Computed values

| Crystal | Space group | System | Method | Remark | Result | expt. |
|---|---|---|---|---|---|---|
| Sb4Se3Te3 | - | Bi substituting for Se (site 3 of 3) in a sheet, 1 in 6 | SCAN | doubtful: it includes the strain energy of another functional's geometry | energy of substitution 1.30 eV | - |
| alpha-Rh2O3(0001) surface | - | 4.7 Å thick layer | GGA-PBE | - | average nearest-neighbor distance 1.951 Å; slab thickness d between the centres of the outermost atoms 2.482 Å; closest atom–atom distance 1.929 Å | - |
| La1 Mg2 Ni1(0 0 1) surface | No. 63 | 4.1 Å thick layer | DFT-LDA | - | work function Φ 3.39 eV | - |
| O5 Ta1 V1 | No. 62 | Zr_Ta center, 1 in every 4 substituted | GGA-PBEsol | - | a-axis length 12.01 Å; cell parameter along the b axis 5.597 Å; length of lattice vector c 7.051 Å; ⟨d⟩ from the doped site to its 6 NNs 2.070 Å; atomic volume change ΔΩ/Ω0 2.436 % | - |
| zinc-blende GaN | No. 216 | - | GGA-PBE | - | volume 11.8 A^3/atom | GaN (P63mc): volume = 11.52 Å³/atom (diffraction) |
| CsCl-type TiZn | - | - | revTPSS | doubtful: it includes the strain energy of another functional's geometry | formation energy from the elements -0.22 eV per atom | - |
| Sb2 Sn1 Zn1(1 1 0) surface | No. 122 | 8.9 Å thick layer | rev-vdW-DF2 | doubtful: it includes the strain energy of another functional's geometry | specific surface energy 0.54 J m-2 | - |
| ordered RuGe0.5Si0.5 | No. 4 | - | GGA-PBEsol | without LO-TO splitting | highest phonon wavenumber at q = 0 (without LO–TO splitting) 428 1/cm | - |
| ordered In2.5Al0.5N2As | No. 8 | - | SCAN | - | near-Fermi-level density of states (DOS, window half-width ≈ 0.4 eV) 0.080 states/eV per atom | - |
| BaCu2As2 | - | (101) film, about 8 Å thick (on the ordered crystal's own axes) | GGA-PBEsol | - | computed bandgap energy 0.00 eV | - |
| Ga1 In6 P7 | No. 160 | V_P^{0} center (site 2 of 7), 42-atom host supercell | GGA-PBEsol | doubtful | total magnetic moment per cell 0.104 μ_B; maximum local spin moment 0.008 μ_B | - |
| phenacite-type Ge3N4 | - | - | HSE | - | computed bandgap energy 3.64 eV | - |